{"compound": "NaSbSe₂", "space_group": "Cc", "method": "r2SCAN", "theoretical lowest direct bandgap [eV]": 1.18, "experiment": "NaSbSe2 (Fm-3m): band gap 1.3 eV (298 K, approximate)"}
{"compound": "La2NiRuO6", "space_group": "R-3", "method": "r2SCAN", "ΔEf [eV atom⁻¹]": -2.50}
{"compound": "mixed-valence perovskite CsAuCl₃", "method": "HSEsol", "cell volume per atom [Å^3/atom]": 30.0, "experiment": "volume 30.49 Å³/atom (diffraction)"}
{"compound": "SbI3", "space_group": "P63/mmc", "method": "HSE06+D3", "cell volume per atom [Å^3/atom]": 44.1, "experiment": "SbI3 (R-3): volume 42.20 Å³/atom (diffraction)"}
{"compound": "hafnium zirconium nitride (HfZrN₂)", "space_group": "R3̄m", "method": "r2SCAN", "density ρ [g cm⁻³]": 10.44, "cohesive energy of the solid [eV atom⁻¹]": 7.33, "total density of states (TDOS) at EF [per eV per atom]": 0.31}
{"compound": "lithium manganese arsenide (LiMn₂As₂)", "space_group": "I4/mmm", "method": "r2SCAN", "largest local moment [μB]": 3.66, "μ0M [T]": 0.00, "magnitude of the spin polarisation of the Fermi-level density of states [%]": 0.0, "lowest energy among non-FM spin configurations, referenced to FM [meV per magnetic atom]": -303}
{"compound": "intermetallic FePtCu", "space_group": "Imm2", "method": "r2SCAN", "largest local moment [μB]": 3.26, "μ0M [T]": 1.04, "magnitude of the spin polarisation of the Fermi-level density of states [%]": 44, "lowest energy among non-FM spin configurations, referenced to FM [meV per magnetic atom]": 93}
{"compound": "barium cerium tin oxide (Ba₂CeSnO₆)", "space_group": "C2/m", "method": "r2SCAN", "cell volume per atom [Å^3/atom]": 15.7}